{"formula": "GeHfN₂", "sg": "P4/mmm", "xc": "GGA-PBEsol", "formation energy from the elements [eV/atom]": -0.70}
{"formula": "Ti3AlN", "sg": "Pm-3m", "xc": "PET-MAD-S 1.6 (machine-learned potential)", "formation energy from the elements [eV/atom]": -1.07}
{"formula": "CGe₃Sn₄", "sg": "P-43m", "xc": "SCAN", "formation energy from the elements [eV/atom]": 0.39}
{"formula": "Nb₃Sn", "sg": "Pm-3m", "xc": "MS2", "formation energy from the elements [eV/atom]": -0.19, "experiment": "NbSn0.3333 (alloy, Pm-3n): formation enthalpy = -21.59 kJ/mol (298 K, Knudsen effusion mass spectrometry at high temperature)"}
{"formula": "Al₆GaP₇", "sg": "R3m", "xc": "PBE+D3(BJ)", "remark": "doubtful: it includes the strain energy of another functional's geometry", "formation energy from the elements [eV/atom]": -0.56}
{"formula": "Cu2NiIn", "sg": "F-43m", "xc": "WC", "formation energy from the elements [eV/atom]": -0.03}
{"formula": "C₄TaV₃", "sg": "P-6m2", "xc": "MACE-MPA-0 (machine-learned potential)", "formation energy from the elements [eV/atom]": -0.31}
{"formula": "C₂GeTi₄Zn", "sg": "P-6m2", "xc": "GGA-PBEsol", "formation energy from the elements [eV/atom]": -0.74}
{"formula": "AlC₄GeTa₆", "sg": "P-6m2", "xc": "LAK", "remark": "doubtful: it includes the strain energy of another functional's geometry", "formation energy from the elements [eV/atom]": -0.56}
{"formula": "BaCaIP", "sg": "Pmm2", "xc": "GGA-PBEsol", "formation energy from the elements [eV/atom]": -1.16}
{"formula": "Lu2Pd2Pb", "sg": "P4/mbm", "xc": "WC", "formation energy from the elements [eV/atom]": -0.83}
{"formula": "GaInO₄Zn", "sg": "Imma", "xc": "SevenNet-0 (machine-learned potential)", "formation energy from the elements [eV/atom]": -1.65}
{"formula": "Ba₂BiIrO₆", "sg": "Fm-3m", "xc": "GGA-PBE", "formation energy from the elements [eV/atom]": -1.71}
{"formula": "Si₄TiW", "sg": "Cmmm", "xc": "MACE-MPA-0 (machine-learned potential)", "formation energy from the elements [eV/atom]": -0.42}
{"formula": "HI₂MgNa", "sg": "P2/m", "xc": "SevenNet-0+D3(BJ) (machine-learned potential)", "formation energy from the elements [eV/atom]": -1.01}
{"formula": "F₅Mn₂O", "sg": "Pc", "xc": "PBE+U", "formation energy from the elements [eV/atom]": -2.44}
{"formula": "AlIn₂O₆Sc", "sg": "P4/mmm", "xc": "GGA-PBEsol", "formation energy from the elements [eV/atom]": -1.84}
{"formula": "TiNbCN", "sg": "R3m", "xc": "GGA-PBEsol", "formation energy from the elements [eV/atom]": -1.22}
{"formula": "Al₁₀NbW", "sg": "P312", "xc": "PET-OMat-S (machine-learned potential)", "formation energy from the elements [eV/atom]": -0.19}
{"formula": "TiSiO4", "sg": "P21", "xc": "r²SCAN", "formation energy from the elements [eV/atom]": -3.09}
{"formula": "CHf₂N₃W₂", "sg": "P-6m2", "xc": "GGA-PBEsol", "formation energy from the elements [eV/atom]": -0.86}
{"formula": "InLiO₂", "sg": "P4/nmm", "xc": "PBE+D3(BJ)", "formation energy from the elements [eV/atom]": -1.72}
{"formula": "3C-CSi", "sg": "F-43m", "xc": "r²SCAN", "remark": "doubtful: it includes the strain energy of another functional's geometry", "formation energy from the elements [eV/atom]": -0.36, "experiment": "formation enthalpy = -65.3 kJ/mol (cubic, beta, 298.15 K)"}
{"formula": "GeSiTiZr", "sg": "Pmmm", "xc": "GGA-PBEsol", "formation energy from the elements [eV/atom]": -0.59}
{"formula": "Li6O2ClI", "sg": "P4/mmm", "xc": "PBE+D3(BJ)", "formation energy from the elements [eV/atom]": -1.91}
{"formula": "CrF₆KZn", "sg": "Imma", "xc": "PBE+U", "formation energy from the elements [eV/atom]": -2.94}
{"formula": "TaMoS4", "sg": "P-6m2", "xc": "LDA", "remark": "doubtful: it includes the strain energy of another functional's geometry", "formation energy from the elements [eV/atom]": -1.15}
{"formula": "InScF6", "sg": "P-3m1", "xc": "GGA-PBE", "formation energy from the elements [eV/atom]": -3.11}
{"formula": "Ge₄Ni₉Tb", "sg": "I4/mcm", "xc": "GGA-PBE", "formation energy from the elements [eV/atom]": -0.39}
{"formula": "BaN₂Si", "sg": "P3m1", "xc": "WC", "remark": "doubtful: it includes the strain energy of another functional's geometry", "formation energy from the elements [eV/atom]": -0.37}
{"formula": "GaSSbTe₂", "sg": "R3m", "xc": "LDA", "formation energy from the elements [eV/atom]": -0.23}
{"formula": "ScBN2", "sg": "P3m1", "xc": "LDA", "remark": "doubtful: it includes the strain energy of another functional's geometry", "formation energy from the elements [eV/atom]": -0.93}